Computed values

When In3GaAs3Sb in Pmm2 is calculated with HSE, the atomic volume is 28.5 Å^3/atom.
When tetragonal CeScSi in I4/mmm is calculated with PBEsol+SOC, the magnetic moment per atom is 0.28 μB/atom.
We ran MGGAC on rhombohedral CdAlSbS in R3m and found that its hole eff. mass (directional harmonic avg.) is 0.299 m0.
We ran GGA-PBEsol on GaAl3SbAs3 in R3m (remark: without LO-TO splitting) and found that its highest Γ-point phonon frequency is 361 cm^-1.
When half-Heusler ScPdSb in F-43m is calculated with PBEsol on HSE06 bands + SOC, the orientation-averaged electron mobility at 300 K is 95.57 cm² V⁻¹ s⁻¹ and the Tr(μ_h)/3 at T = 300 K is 610.7 cm² V⁻¹ s⁻¹.
We ran GLLB-SC on rhombohedral ordered Ga0.5Al0.5Sb in R3m (at 1 GPa) and found that its calculated E_g^dir is 0.751 eV.
When stannite-type copper zinc germanium sulfide (-1% biaxial strain in the (001) plane) is calculated with GGA-PBEsol (remark: without LO-TO splitting), the highest Γ-point phonon frequency is 373 cm^-1.
When monoclinic ZrTe2S6 in C2/m is calculated with HSE06+D3(BJ), the calculated energy gap is 1.31 eV.
When tetragonal aluminum monoxycarbide in I-42d is calculated with AFQMC, the cohesive energy E_c is 5.793 eV atom⁻¹.
When TaB3 in C2/m is calculated with r²SCAN, the electron-phonon coupling constant λ is 0.368 and the electron mean free path (EMFP) at 300 K is 12.23 nm.
When trigonal MgThI6 in P-31m is calculated with HSE06+D3(BJ), the electron effective mass is 0.81 m0.
When tetragonal YScAg2 in P4/mmm is calculated with PET-MAD-S 1.6 (machine-learned potential), the lowest q = 0 optical phonon frequency ν_opt (minus sign if imaginary) is 86.59 cm^-1.
When barium monoferrite (BaFe2S4) in I4/m is calculated with MS-PBEl, the magnetic moment per atom is 0.00 μB/atom.
We ran r²SCAN on hexagonal Al5Zn in P-6m2 and found that its ab-plane electron-phonon resistivity at 300 K is 4.680 μΩ·cm, its c-axis resistivity due to electron-phonon scattering at 300 K is 4.129 μΩ·cm, its electron-phonon coupling constant λ is 0.463 and its electron mean free path (EMFP) at 300 K is 16.35 nm.
We ran rVV10 on W2Mo2Te5Se3 in Pm and found that its hole eff. mass (directional harmonic avg.) is 1.405 m0, its G_H is 26.02 GPa, its Young's modulus (Voigt–Reuss–Hill average) is 64.92 GPa, its highest Γ-point phonon frequency of the simulation cell is 299.6 cm^-1, its excess enthalpy over a mechanical mixture of P-6m2 WMoSe4 and P-6m2 WMoTe4 is 18.14 meV atom⁻¹ and its Poisson's ratio (Voigt–Reuss–Hill average) is 0.247.
We ran r²SCAN on tetragonal Pb6SnSe7 in I4/mmm and found that its calculated energy gap is 0.33 eV.
Measurements on NbAu2 (P6/mmm) find a volume of 16.69 Å³/atom (diffraction). We ran BEEF-vdW on NbAu2 in I4/mmm and found that its atomic volume is 18.1 Å^3/atom.
When Ta2AgCl12 in P-1 is calculated with HSE06+D3(BJ), the enthalpy of formation is -1.24 eV atom⁻¹.
We ran DFT-LDA on tetragonal HgTl2F2 in I4/mmm and found that its calculated energy gap is 0.00 eV.
We ran HSE on Zr2TaNb5S12 in P1 and found that its enthalpy of formation is -1.28 eV atom⁻¹.
We ran vdW-DF on B2 VRu in Pm-3m and found that its electronic DOS in a window of about ±0.4 eV centered on the Fermi energy is 1.699 states/eV per atom.
When Sr2BaCaMg2P2As2 in Cm is calculated with HSE, the calculated energy gap is 1.76 eV.
When monoclinic Sb4O2S2TeSe in Cm is calculated with rev-vdW-DF2 (remark: doubtful: it includes the strain energy of another functional's geometry), the enthalpy of formation is -0.66 eV atom⁻¹.
When SnTaNbO6 in Cm is calculated with HSE, the minimum first-shell distance around Sn is 2.163 Å.